Computed values

I1 Mn1 P1 Zn1 (Cm) by DFT (PBE) => shortest P–X distance (X in the first shell) 2.254 Å, longest P bond length in the first coordination shell 2.417 Å
rock salt hafnium mononitride by DFT (LDA) => density of states N(E) averaged over approximately EF ± 0.2 eV 0.285 states/eV per atom, Fermi velocity averaged over the Fermi surface 11.53 10⁵ m/s, Voigt–Reuss–Hill shear modulus 179.0 GPa, Young's modulus (Voigt–Reuss–Hill average) 449.2 GPa, elastic stiffness constant C11 681.0 GPa, elastic stiffness constant C12 117.4 GPa; vs lab value: shear modulus 202 GPa (cubic), Young's modulus 530 GPa (fcc), C11 679 GPa (rock salt), C12 119 GPa (295 K, neutron scattering)
intermetallic RhCu2Al6 (I4/mmm), at 3 GPa by MS2 => computed energy gap 0.00 eV
arsenic(III) selenide (As2Se3) (R-3m) by PBE+D3(BJ) (remark: without LO-TO splitting) => highest-frequency Γ mode without LO–TO splitting 251 1/cm
B1 Ga2 N4 Y1 (P3m1) by SCAN => computed energy gap 2.10 eV
Pb2ZrSnO6 (lead zirconium tin oxide) (P4mm) by DFT (PBEsol) => ρ_calc 8.505 g cm⁻³, mean nearest-neighbour distance 2.138 Å, lattice parameter a 5.795 Å, lattice constant c 4.187 Å, mean bond length between the Sn site and its 5 nearest neighbours 2.044 Å
zinc blende beryllium telluride by SCAN (remark: without LO-TO splitting) => highest-frequency Γ mode without LO–TO splitting 468 1/cm; vs lab value: BeTe (F-43m): highest zone-centre phonon 461 cm⁻¹ (film, Raman scattering)
Pd3Zn (R-3m) by DFT (LDA) => computed energy gap 0.00 eV
SnReSe4 (P-6m2) by DFT (PBEsol) => density of states N(E) averaged over approximately EF ± 0.2 eV 0.578 states/eV per atom
intermetallic Pt2Rh (P-3m1) by DFT (PBE) => softest optical mode frequency at q = 0 (negative if unstable) 73.85 1/cm
intermetallic Ta2W3 (C2/m) by DFT (PBE) (remark: without LO-TO splitting) => highest-frequency Γ mode without LO–TO splitting 195 1/cm
CuSbTe2 (R3m) by DFT (PBE) => volume 32.6 A^3/atom
intermetallic MgCd (P3m1) by MS2 (remark: doubtful: the k-mesh, or the interpolation on it, may be too coarse) => density of states N(E) averaged over approximately EF ± 0.2 eV 0.378 states/eV per atom
Mg2CdPI2Cl (P4/mmm) by DFT (PBE) => lattice parameter a 5.681 Å, lattice constant c 5.850 Å, ρ_calc 4.233 g cm⁻³, mean nearest-neighbour distance 2.840 Å, shortest Cl–X distance (X in the first shell) 2.840 Å, longest Cl bond length in the first coordination shell 2.840 Å
Al1 Bi1 Ga1 Sb1 (P3m1), -1.5% biaxial strain in the (0001) plane by PET-OMat-S (machine-learned potential) => volume 31.2 A^3/atom
β-Si3N4 (P63/m), started as P63/m by MACE-MPA-0 (machine-learned potential) => elastic stiffness constant C44 110.6 GPa; vs lab value: C44 117 GPa (β, ceramic, single-crystal constants from X-ray elastic constants via Kröner model, gas-pressure sintered, X-ray diffraction sin²ψ)
zinc-blende SiGe (F-43m) by hybrid DFT (HSE06) => computed minimum direct band gap 2.623 eV
B2 AlIr (Pm-3m) by PET-OMAD-S (machine-learned potential) (remark: without LO-TO splitting) => highest-frequency Γ mode without LO–TO splitting 286 1/cm
InSc2AlO6 (indium scandium aluminum oxide) (R3) by DFT (PBEsol) => electron band mass 0.46 m₀
Sc2PbHfO6 (scandium lead hafnium oxide) (P4/mmm) by SevenNet-0 (machine-learned potential) => volume 12.9 A^3/atom
α-tungstic oxide (P4/nmm) by rev-vdW-DF2 => computed minimum direct band gap 0.549 eV; vs lab value: WO3 (P21/c): smallest direct gap 3.5 eV (direct optical gap, photoelectrochemical)
Bi3 Sb1 Se1 Te5 (Cm) by PBE+D3 (remark: doubtful: the gap is so narrow that the bands may be crossed or inverted) => computed minimum direct band gap 0.117 eV
ScAlO3 (R3c) by SevenNet-0 (machine-learned potential) => Voigt–Reuss–Hill shear modulus 94.49 GPa, Young's modulus (Voigt–Reuss–Hill average) 242.1 GPa, elastic stiffness constant C11 352.6 GPa, elastic stiffness constant C12 160.7 GPa, elastic stiffness constant C13 106.5 GPa, elastic stiffness constant C33 247.4 GPa; vs lab value: ScAlO3 (perovskite, Pnma): shear modulus 140 GPa (isotropic aggregate)
MoSi2-type TaNi2 by DFT (PBE) => volume 13.3 A^3/atom; vs lab value: volume 13.23 Å³/atom (diffraction)
lithium arsenide (Li3As) (P63/mmc) by PET-MAD-S 1.6 (machine-learned potential) => volume 15.9 A^3/atom; vs lab value: volume 16.27 Å³/atom (diffraction)
In6AlN5As2 (R3m) by revPBE => ΔEf 0.10 eV/atom
NaLiNi4O6 (sodium lithium nickel oxide) (P-3m1) by DFT (PBEsol) => computed energy gap 0.00 eV
AlCu (Pmmn) by DFT (PBEsol) => ρ_calc 5.683 g cm⁻³, mean nearest-neighbour distance 2.490 Å, lattice parameter a 2.844 Å, b-axis lattice constant 3.646 Å, lattice constant c 5.102 Å, mean bond length between the Al site and its 12 nearest neighbours 2.673 Å; vs lab value: AlCu (η, C2/m): density 5.31 g/cm³
intermetallic PdCo2 (C2/m) by MACE-MPA-0 (machine-learned potential) => volume 12.6 A^3/atom
magnesium silicon nitride (MgSiN2) (R3m) by DFT (PBEsol) (remark: without LO-TO splitting) => highest-frequency Γ mode without LO–TO splitting 1045 1/cm; vs lab value: MgSiN2 (wurtzite-derived orthorhombic, Pna21): highest zone-centre phonon 1026 cm⁻¹ (powder, Raman)
Ge1 Si1 Ti1 (C2/m), +2.4% biaxial strain in the (001) plane by revTPSS (remark: doubtful: the result may have an error that comes from the set-up or the analysis) => elastic strain energy 3.702 meV/atom, half-trace of the in-plane stress tensor (compression negative) 5.830 GPa
B5 N6 Sb1 (P-6m2) by r2SCAN+D3(BJ) => ρ_calc 3.311 g cm⁻³, mean nearest-neighbour distance 1.646 Å, lattice parameter a 2.850 Å, lattice constant c 18.53 Å, mean bond length between the Sb site and its 3 nearest neighbours 1.645 Å